First-principles data

rVV10 predicts that C₃₈H₂₂ (space group P2₁/c) (at 2 GPa) (remark: doubtful: the cell isn't fully relaxed) has a me* of 2.61 m_0. SevenNet-l3i5+D3(BJ) (machine-learned potential) gives tetradymite (Bi2Te2S) (space group R-3m) (+2.25% shear strain between [1-100] and [0001]) an E(ε) − E(0) of 1.112 meV atom⁻¹ and a shear stress σs of 0.510 GPa. In experiments on unstrained TaSe2 (phase not stated), the band gap is 0 eV (a metal, no gap). r2SCAN-L predicts that 4Ha-TaSe₂ (+1.8% shear strain between [1-100] and [0001]) has a calculated band-gap energy of 0.00 eV. AM05 gives NbSc₂SbO₈ (space group Cmmm) (remark: doubtful: it includes the strain energy of another functional's geometry) a heat of formation of -2.61 eV atom⁻¹. r2SCAN+D3(BJ) gives In3Te4 (space group R-3m) (+4.5% shear strain between [11-20] and [0001]) a mean nearest-neighbour distance of 2.919 Å, a shortest center-to-vertex distance in the Te coordination polyhedron of 2.854 Å and a largest Te–ligand distance in the first coordination shell of 3.256 Å. r²SCAN predicts that ZrHf (space group P6̄m2) (+2% biaxial strain in the (0001) plane) has a N(E) within ~0.2 eV of EF of 0.759 states/eV per atom, an avg. Fermi velocity vF of 3.896 10⁵ m/s, an E(ε) − E(0) of 10.91 meV atom⁻¹ and a mean in-plane normal stress in the tension-positive convention of 3.828 GPa. In the lab, Mo2PrSi2C (P4/mmm) shows a volume of 16.01 Å³/atom (295 K, diffraction). MACE-MPA-0 (machine-learned potential) gives Mo₂PrSi₂C (space group P4/mmm) an average volume per atom of 16.4 Å³/atom. In the lab, Ta3O8 (Pmma) shows a = 16.702, b = 3.84, c = 8.929 Å (diffraction, on the paper's own axes). r²SCAN gives Ta₃O₈ (space group Pmma) (-0.75% uniaxial strain along [010]) an a of 16.86 Å, a b of 3.854 Å, a lattice constant c of 9.045 Å, a theoretical density of 7.579 g/cc, a mean nearest-neighbour distance of 1.947 Å and a shortest center-to-vertex distance in the O coordination polyhedron of 1.898 Å. MACE-MPA-0 (machine-learned potential) predicts that Cu₇Ag (space group Fm3̄m) has a bulk modulus B0 of 125 GPa. r2SCAN+D3(BJ) gives AsSe2 (space group C2/m) (at 8 GPa) a calculated band-gap energy of 0.00 eV. DFT-LDA predicts that Zn₂Be₂STe₃ (space group Pmm2) (at 2 GPa) has a mh* (harmonic average over directions) of 0.281 m_0. r²SCAN predicts that WAlInO₆ (space group P3̄1c) (-2.4% biaxial strain in the (11-20) plane) has an a of 4.926 Å, a lattice constant c of 8.973 Å, a theoretical density of 7.275 g/cc, a mean nearest-neighbour distance of 1.914 Å, a shortest center-to-vertex distance in the O coordination polyhedron of 1.868 Å and a largest O–ligand distance in the first coordination shell of 1.929 Å.